How well do first-principles methods describe Nb3O2Cl5 (Pnnm)?

Volume. Measurements give 19.56 Å³/atom (diffraction). Calculations give 19.98 Å³/atom with DFT-r2SCAN and 19.55 Å³/atom with r2SCAN+rVV10.

Density. Experiment gives 4.14 g/cm³ (single crystal, 295 K, X-ray density, single-crystal X-ray diffraction). Calculations give 4.06 g/cm³ with DFT-r2SCAN and 4.15 g/cm³ with r2SCAN+rVV10.